Calculated properties

compound  symmetry  system  method  result  observed
Ni$_3$HgOF$_6$  Cmc2$_1$, #36  -  PBE+U  a-axis lattice constant 7.314 Å; lattice parameter b 12.70 Å; unit-cell parameter c 5.685 Å  -
Hf5S6Se4  P3m1  -  PBE+D3(BJ)  a-axis lattice constant 3.650 Å; unit-cell parameter c 29.39 Å; ρ 6.861 g cm⁻³; mean NN distance 2.584 Å; min. S–1NN distance 2.537 Å; longest S bond length in the first coordination shell 2.551 Å  -
Ga2AlAsSb2  P3m1  +0.5% biaxial strain in the (0001) plane  PBEsol  a-axis lattice constant 4.256 Å; unit-cell parameter c 10.32 Å; ρ 4.973 g cm⁻³; mean NN distance 2.559 Å; min. Sb–1NN distance 2.620 Å; longest Sb bond length in the first coordination shell 2.648 Å  -
SnGe$_2$Si$_2$  R3m, #160  -  PBE  a-axis lattice constant 4.073 Å; unit-cell parameter c 51.13 Å; ρ 4.342 g cm⁻³; mean NN distance 2.480 Å; min. Sn–1NN distance 2.607 Å; longest Sn bond length in the first coordination shell 2.750 Å  -
ZrHf3O8  P-4m2  -  PBE  a-axis lattice constant 4.024 Å; unit-cell parameter c 10.66 Å; ρ 7.260 g cm⁻³; mean NN distance 2.077 Å  -
Zn$_3$P$_2$ (zinc phosphide)  Pn$\bar{3}$m, #224  pressurized to 1.5 GPa  r2SCAN  a-axis lattice constant 5.614 Å; ρ 4.844 g cm⁻³; mean NN distance 2.431 Å; average P-site bond length (6 nearest neighbors) 2.431 Å  Zn3P2 (P42/nmc) at ambient pressure: density 4.55 g/cm³ (288 to 298 K)
TaMn$_3$Na$_2$O$_8$  P6$_3$mc, #186  -  PBE+U  a-axis lattice constant 6.167 Å; unit-cell parameter c 10.15 Å  -
mohite (dicopper tin trisulfide)  -  -  r2SCAN  a-axis lattice constant 6.641 Å; lattice parameter b 11.50 Å; unit-cell parameter c 6.663 Å; ρ 4.741 g cm⁻³; mean NN distance 2.313 Å; angle between the a and c axes of the conventional cell 109.7 deg  a = 6.653, b = 11.537, c = 6.665 Å (single crystal, single-crystal X-ray diffraction, on the paper's own axes), density 4.708 g/cm³ (monoclinic, single crystal, X-ray density)